DFT results

Calculations on tetragonal La4Ni3Sb8 [P-4m2] with PBEsol yield a density of states within about 0.4 eV of the Fermi level of 0.629 states/eV per atom.

With r2SCAN, we obtain for monoclinic Nb4Pt(100) surface [C2/m] (thickness t = 6.6 Å) a work function of 3.53 eV.

With HSE06, we obtain for Sn-site Pb (Pb_Sn) in stannite-type Cu2HgSnTe4 (1 of 4 replaced) a computed gap between filled and empty levels of 0.000 eV.

Calculations on trigonal Mg2PbF6(11-20) surface [P-31m] (thickness t = 10.6 Å) with r2SCAN yield an ionization potential of 7.95 eV.

Calculations on neutral Ca on the Pd site (Ca_Pd) (site 1 of 3) in tetragonal Ca2Pd4Ga3Sb [P-4m2] (30-atom cell, chemical potentials of the pure elements) with SG4 (remark: doubtful: it includes the strain energy of another functional's geometry) yield a defect formation energy of 1.72 eV.

With SevenNet-l3i5 (machine-learned potential), we obtain for a neutral vacancy on the In sublattice (V_In) in monoclinic CaInO2Cl [C2/m] (30-atom cell, chemical potentials of the pure elements) a defect formation energy of 7.84 eV.

Calculations on Mn-site Ti (Ti_Mn) in tetragonal YMnCrSi2 [I-4m2] (1 of 5 replaced) with r2SCAN yield a substitution energy of 0.08 eV.

With PBEsol, we obtain for rhombohedral Hg2Zn3Se2Te3(11-20) surface [R3m] (thickness t = 6.5 Å) an electron affinity of 4.15 eV.

Calculations on tetragonal MoPtNi2(100) surface [I-4m2] (thickness t = 7.3 Å) with r2SCAN (remark: doubtful: the average over energy may be far from the value at the Fermi level itself, and can even change the other way) yield a density of states within about 0.2 eV of the Fermi level of 0.925 states/eV per atom.

Calculations on Ge substituting for Bi (11-fold site) in a sheet of CuBi (1 in 16) with HSE06 yield a density of states within about 0.4 eV of the Fermi level of 0.269 states/eV per atom.

With r2SCAN, we obtain for rhombohedral YPdAu4 [R3m] a density of states within about 0.4 eV of the Fermi level of 0.408 states/eV per atom.

With SG4, we obtain for K2HfTaO6 [Fm-3m] a density of states within about 0.4 eV of the Fermi level of 0.478 states/eV per atom.

With mBJ, we obtain for Cr substituting for Ti in half-Heusler TiPtGe [F-43m] (12.5% Cr) a net spin moment of the cell of 2 μB and a largest spin moment on one atom of 2.111 μB.

With HSE06, we obtain for neutral P on the Zn site (P_Zn) in tetragonal Zn2PBr [P-4m2] (32-atom supercell) a computed widest gap near the Fermi level of 1.256 eV, a computed gap between filled and empty levels of 1.256 eV, a net spin moment of the cell of 1 μB and a largest spin moment on one atom of 0.379 μB.

With EAM (force field), we obtain for monoclinic Co2NiPtCu6 [Pm] a bulk modulus of 149 GPa.

Calculations on a neutral N interstitial in Au12CuIn3 [Amm2] (32-atom cell, from the pure elements) with r2SCAN yield a defect formation energy of 2.92 eV.

Calculations on CrRh5 [Cm] with LDA yield a density of states within about 0.4 eV of the Fermi level of 1.210 states/eV per atom.

With HSEsol, we obtain for trigonal CsGeSbBr6(11-20) surface [P312] (thickness t = 3.6 Å) an electron affinity of 3.50 eV.

Calculations on Hf-site Y (Y_Hf) in tetragonal HfNbTi3C5 [I4mm] (1 of 5 replaced) with HSE06 yield a density of states within about 0.4 eV of the Fermi level of 0.148 states/eV per atom.

With r2SCAN, we obtain for neutral Br on the Sb site (Br_Sb) in cubic Ca3SbBr3 [Pm-3m] (28-atom supercell) a mean outward shift of the defect site's first shell of neighbours of 0.075 Å and a largest shift of a host atom of 0.099 Å.

Experimentally, SiO2 (amorphous) has an ionisation energy of 9.4 eV. Calculations on the (001) facet of low cristobalite (silica) (thickness t = 5.3 Å) with PBEsol yield an ionization potential of 7.69 eV.

With r2SCAN-L, we obtain for Nb5AsTe2 [Cm] (close pair) a density of states within about 0.4 eV of the Fermi level of 0.746 states/eV per atom.

With r2SCAN+rVV10, we obtain for neutral Ru on the Ni site (Ru_Ni) in tetragonal BaNiRuGe2 [I-4m2] (25-atom supercell) a density of states within about 0.4 eV of the Fermi level of 0.384 states/eV per atom.

With LDA, we obtain for a neutral vacancy on the Sb sublattice (V_Sb) in trigonal Zr4Sb2AsP [P-3m1] (32-atom supercell) a density of states within about 0.4 eV of the Fermi level of 0.421 states/eV per atom.

Calculations on CaMg2Y3 [P4/mmm] with PBEsol (remark: without LO-TO splitting) yield a top optical phonon of 232 cm⁻¹.

With PBEsol, we obtain for Ga-site Ge (Ge_Ga) (next to 1 As and 3 P) in orthorhombic InGa3P3As [Amm2] (1 of 12 replaced) (remark: doubtful) a substitution energy of 1.33 eV.

With EAM (force field), we obtain for monoclinic Fe2PdNi6(001) surface [C2/m] (thickness t = 21.4 Å) a surface energy of 2.06 J/m².

With HSE06, we obtain for YCuBC [P4/nmm] (remark: doubtful: it includes the strain energy of another functional's geometry) an energy of formation of -0.39 eV per atom.

Calculations on Co3SiGe2 [P-3m1] with PBEsol yield an energy of formation of -0.23 eV per atom.

Measurements on MnBi2Te4 (R-3m) find a band gap of 0.17 eV (single crystal, 30 K, infrared interband onset). Calculations on triclinic MnBi2Te4 [P-1] with r2SCAN+rVV10 (remark: not the ground state) yield a computed widest gap near the Fermi level of 0.690 eV and a computed gap between filled and empty levels of 0.690 eV.

With PET-OMat-S+D3(BJ) (machine-learned potential), we obtain for Bi-site As (As_Bi) in rhombohedral Sr3Bi2Se6 [R-3m] (1 of 6 replaced) a substitution energy of 0.97 eV.

With PBEsol, we obtain for Al substituting for Ge (site 2 of 3) in ScGe2 [C2/c] (1 in 32) a density of states within about 0.4 eV of the Fermi level of 0.404 states/eV per atom.